Within PBE, NiCuSb2 (space group P-3m1) is found to have an average volume per atom of 18.8 Å³ per atom. When it is measured, the volume is 18.26 Å³/atom (diffraction). delta-SnAu was studied in PBE, where its average volume per atom equals 24.1 Å³ per atom. Measurements on SnAu (P63/mmc) find a volume of 22.35 Å³/atom (diffraction). hexagonal lanthanum oxide (space group P-3m1) ([0001] axis strained uniaxially by -2%) was studied in PBE, where its average volume per atom equals 16.4 Å³ per atom. When unstrained La2O3 (Ia-3) is measured, the volume is 18.62 Å³/atom (diffraction). Within PBEsol, TiZr2HfO8 (space group C222) (ε_biax = +3.6% in the (001) plane) is found to have an average volume per atom of 13.7 Å³ per atom. Ni3PdSi4 (space group R3) was studied in PBE, where its average volume per atom equals 12.3 Å³ per atom. Within r2SCAN, Si5Ge4Sn (space group R3m) (under 4 GPa) is found to have an average volume per atom of 21.4 Å³ per atom. TlLa2 (space group P6_3/mmc) was studied in r2SCAN, where its average volume per atom equals 32.7 Å³ per atom. Within PBE, TaNbO5 (space group Pm) (-0.75% uniaxial strain along [001]) is found to have an average volume per atom of 14.1 Å³ per atom. rocksalt indium phosphide was studied in SevenNet-l3i5 (machine-learned potential), where its average volume per atom equals 21.3 Å³ per atom. Experiment gives InP (F-43m) a volume of 25.27 Å³/atom (diffraction). Within PBE, SnGeO4 (space group P2/c) (ε_biax = +2% in the (001) plane) is found to have an average volume per atom of 11.2 Å³ per atom. AlIn3O6 (space group R3) (ε_biax = +1.5% in the (11-20) plane) was studied in PBEsol, where its average volume per atom equals 11.8 Å³ per atom. Within LAK, ZrHfSr2O6 (space group P4/mmm) is found to have an average volume per atom of 14.3 Å³ per atom. Within PBEsol, Pb2Ge5Si5 (space group P3m1) is found to have an average volume per atom of 24.1 Å³ per atom. Within MACE-MPA-0 (machine-learned potential), BiVO4 (space group Cmmm) (remark: doubtful: it relaxed to a cell whose proportions differ from the given one's by over 8%) is found to have an average volume per atom of 12.9 Å³ per atom. In the lab, BiVO4 (Pbcn) shows a volume of 13.44 Å³/atom (diffraction). Within PBE, AlIn5N6 (space group Cm) is found to have an average volume per atom of 15.0 Å³ per atom. VCaS3 (space group P4mm) (AFM stacking of FM (100) layers) was studied in PBE, where its average volume per atom equals 21.5 Å³ per atom. Within PBEsol, L10 CoNi (space group P4/mmm) (at 5 GPa) is found to have an average volume per atom of 10.2 Å³ per atom. PtSnTaS6 (space group P3m1) (under 2 GPa) was studied in LDA, where its average volume per atom equals 18.3 Å³ per atom. Within MEAM (force field), hcp cobalt is found to have an average volume per atom of 11.1 Å³ per atom. As measured, it has a volume of 11.07 Å³/atom (diffraction). Within SevenNet-0 (machine-learned potential), Sr2TiRuO6 (space group I4/m) (-2% biaxial strain in the (110) plane) is found to have an average volume per atom of 12.1 Å³ per atom. Within MACE-MPA-0 (machine-learned potential), AlGa2Sb3 (space group P3m1) is found to have an average volume per atom of 29.8 Å³ per atom. Al2YLaO6 (space group Imm2) was studied in revTPSS, where its average volume per atom equals 10.6 Å³ per atom. Within PET-OMAD-S (machine-learned potential), TaNbCN (space group Cm) (at 6 GPa) is found to have an average volume per atom of 10.7 Å³ per atom. Mn6MgGe6 (space group P6/mmm) was studied in PBE, where its average volume per atom equals 14.3 Å³ per atom.